Calculated properties

DFT (PBEsol) predicts that neutral antisite Sc on the Y sublattice (ScY) (site 2 of 2) in Y3Sc2AlN6 (C2/m) (supercell of 36 atoms) has a calculated gap between the highest occupied and lowest unoccupied levels of 0.143 eV. r²SCAN+SOC predicts that the SiSn(001) surface (Fmmm) (5.5 Å layer with hydrogen surface passivation) (remark: doubtful: it includes the strain energy of another functional's geometry) has a γ (relative to bulk and molecular H2) of 0.822 J/m2. HSE03 gives MoGaO4 (I41md) a largest on-site spin moment of 0.622 μB. vdW-DF-C09 predicts that Se incorporated on the S sublattice (SeS) (site 1 of 4) in ZrTaMo2S8 (P-6m2) (1 of 32 replaced) (remark: doubtful: it includes the strain energy of another functional's geometry) has a ΔE_sub of 0.88 eV. MACE-MPA-0+D3(BJ) (machine-learned potential) gives Li4HfTi3Rh4Pb4 (P-43m) an aggregate shear-wave velocity VS of 2.234 km s⁻¹ and an elastic Debye temperature θD of 297.0 K. DFT-LDA gives the Y3Cu2Al(110) surface (P4/mmm) (slab thickness = 7.3 Å) an electronic density of states near the Fermi level (within about 0.2 eV) of 0.999 states/eV per atom. r2SCAN meta-GGA gives the Rb2MgCl2I2(100) surface (I4/mmm) (slab thickness = 12.7 Å) a γ_surf of 0.21 J/m2. vdW-DF2 gives SnGe11 (P-4m2) a calculated gap between the highest occupied and lowest unoccupied levels of 0.000 eV. HSE06 hybrid DFT gives Pd incorporated on the Co sublattice (PdCo) in CoSn2 (I4/mcm) (1 of 8 replaced) an electronic density of states near the Fermi level (within about 0.4 eV) of 0.347 states/eV per atom. r2SCAN meta-GGA gives Ta2GaC (R3m) an electronic density of states near the Fermi level (within about 0.4 eV) of 0.299 states/eV per atom. DFT (PBEsol) predicts that a neutral Sr vacancy in SrTe2 (I4/mcm) (48-atom cell, Te-rich) has a defect formation energy of 0.66 eV. In experiments on undoped NiMoO4 (P2/c), the band gap is 1.7 eV (polycrystal, 295 K, optical reflectance edge). HISS predicts that Hf incorporated on the Mo sublattice (HfMo) in wolframite-type NiMoO4 (1 of 4 replaced) (remark: not the ground state; doubtful) has a calculated maximum gap around the Fermi energy of 1.138 eV. r2SCAN meta-GGA predicts that a neutral Ga-on-Al antisite (site 2 of 2) in Ga6Al2P5Sb3 (R3m) (48-atom cell, from the pure elements) has a defect formation energy of 0.11 eV. r2SCAN meta-GGA predicts that neutral antisite Ge on the Si sublattice (GeSi) (site 4 of 4) in Ge7Si4C (Cm) (supercell size: 36 atoms, reference: pure elements) has a defect formation energy of 0.00 eV. DFT (PBEsol) gives SnSiGe2 (Pmc21) an atomic volume of 24.6 Å^3/atom. HSE06 hybrid DFT predicts that the CaP4(010) surface (P21/c) (slab thickness = 7.7 Å) has a γ_surf of 0.86 J/m2. GAM predicts that the Sc4PdGa3(110) surface (P4/mmm) (slab thickness = 11.7 Å) has a vacuum work function of 3.69 eV. r2SCAN meta-GGA gives Ge substituting for Ga (next to 1 In and 3 S) in a sheet of In2Ga2S3Se (25% Ge) (remark: doubtful) a vacuum work function of 4.64 eV. HSE06 hybrid DFT gives GaSiO3 (P-31m) a calculated electronic band gap of 5.41 eV. r2SCAN meta-GGA predicts that In substituting for Si in BeAg2SiTe4 (I-4) (1 in 4) has a calculated maximum gap around the Fermi energy of 1.079 eV and a calculated gap between the highest occupied and lowest unoccupied levels of 0.000 eV. r2SCAN meta-GGA gives a sheet of Mg2VBr6 (C2/m) (1 layer) (remark: doubtful: it includes the strain energy of another functional's geometry) a ΔEf of -1.69 eV per atom. DFT (PBEsol) predicts that the Mn5Fe2Ni3(110) surface (P4/mmm) (slab thickness = 8.0 Å) (remark: doubtful) has a γ_surf of 2.26 J/m2. BLYP predicts that the (010) surface of Cs2PdAuO4 (Amm2) (13.0 Å film) (remark: doubtful: it includes the strain energy of another functional's geometry) has a γ_surf of 0.16 J/m2. r²SCAN+D4 predicts that Tl3OAt (P63/mmc) has a ΔEf of -0.74 eV per atom.